Simulation summary

* InVNAs in P3m1: HSE largest spin moment on one atom 1.538 μB
* CaSnCdO3 in P4mm: MACE-MPA-0 (machine-learned potential) (remark: doubtful: it includes the strain energy of another functional's geometry) formation energy -1.65 eV/atom
* defect chalcopyrite HgGa2S4: GGA-PBE volume 23.9 Å³/atom; vs experimental value: volume 22.21 Å³/atom (diffraction)
* Nb in Im-3m, at 16 GPa: GGA-PBE lattice constant a 3.219 Å, density 9.252 g/cm³, mean distance to the nearest neighbour 2.788 Å, shortest distance from Nb to its first shell of neighbours 2.788 Å, longest distance from Nb to its first shell of neighbours 2.788 Å, change in volume -7.670 %; vs experimental value: Nb (bc cubic, Im-3m) at ambient pressure: density 8.57 g/cm³ (293 K); Nb (bcc, Im-3m) at ambient pressure: a = 3.301 Å (298 K)
* HfZr2Ni3Al3 in Amm2, biaxial ε∥ = +0.75%, (001) plane: GGA-PBEsol volume 15.6 Å³/atom
* ZnIn2Te4 in I-4, at 1.5 GPa: PBE+D3(BJ) hole mass (harmonic mean over directions) 0.171 m_e
* Mg2Cd2Te3Se in C2, biaxial ε∥ = -1.5%, (001) plane: GGA-PBEsol hole mass (harmonic mean over directions) 0.281 m_e, energy relative to the unstrained cell 2.388 meV/atom, mean in-plane stress, positive in tension -0.754 GPa
* ZnGeN2 in P3m1: vdW-DF-cx (remark: without LO-TO splitting) highest zone-center phonon frequency 752 cm-1; vs experimental value: ZnGeN2 (Pna21): highest zone-centre phonon 785.9 cm⁻¹ (single crystal, polarized micro-Raman)
* Mn2GaAl2Ge in P4mm, biaxial ε∥ = +1.6%, (001) plane: GGA-PBE calculated band gap 0.00 eV
* CoI2 in P-3m1, pressurized to 0.5 GPa: LDA density of states within about 0.2 eV of the Fermi level 0.770 states/eV per atom, mean Fermi velocity 2.905 10⁵ m/s, spin polarisation near the Fermi level 69.00 %, largest spin moment on one atom 0.792 μB
* 1T-SnSe2, biaxial ε∥ = -1.2%, (0001) plane: revPBE+D3(BJ) calculated smallest direct gap 1.115 eV; vs experimental value: unstrained SnSe2 (CdI2 type, P-3m1): smallest direct gap 1.62 eV (single crystal, 300 K, forbidden direct transitions, optical absorption edge)
* Gd2Ti2O5Se2 in I4/mmm: PBE+U lattice constant a 3.857 Å, lattice constant c 24.14 Å
* rock-salt InAs in Fm-3m: GGA-PBE bulk modulus 61 GPa; vs experimental value: bulk modulus 40.6 GPa (rock-salt, high-pressure phase, extrapolated to zero pressure, EDXD)
* GeSiO4 in P321: HSE06@PBE calculated band gap 5.86 eV
* TlGaSeTe in Fmmm, +2% uniaxial strain along [100], other dimensions held: GGA-PBE hole mass (harmonic mean over directions) 0.514 m_e, energy relative to the unstrained cell 2.350 meV/atom, uniaxial stress, positive in tension 1.312 GPa
* Nb3MoN4 in Pmm2, +3% strain applied along the [010] axis: optB88-vdW calculated band gap 0.00 eV
* cubic perovskite SrNbO3 in Pm-3m, +2.4% biaxial strain in the (001) plane, other dimensions held: AM05 (remark: doubtful: the k-mesh, or the interpolation on it, may be too coarse) density of states at the Fermi level 0.267 states/eV per atom
* MgLa6Si in P4/mmm: GGA-PBEsol density 6.284 g/cm³, mean distance to the nearest neighbour 3.373 Å, lattice constant a 4.909 Å, lattice constant c 9.714 Å, mean distance from the Si site to its 12 nearest neighbours 3.384 Å
* ScGa4Al3N8 in Pm: PBE0 calculated smallest direct gap 4.714 eV
* Ca2Ni5Ga6Al6 in R-3m: GGA-PBE volume 15.8 Å³/atom
* CoPd in R-3m, +0.75% strain applied along the [0001] axis: GGA-PBE mean transverse strain -0.171 %
* SnGeCS in R3m, pressurized to 8 GPa: GGA-PBEsol lattice constant a 3.947 Å, lattice constant c 15.23 Å, density 5.709 g/cm³, mean distance to the nearest neighbour 2.151 Å, shortest distance from C to its first shell of neighbours 2.007 Å, longest distance from C to its first shell of neighbours 2.007 Å
* TiVS4, nanosheet, in the unit cell of HfVS4: GGA-PBEsol work function 5.96 eV
* Ca2TiSbO6 in P4/mmm: LAK density of states within about 0.2 eV of the Fermi level 0.118 states/eV per atom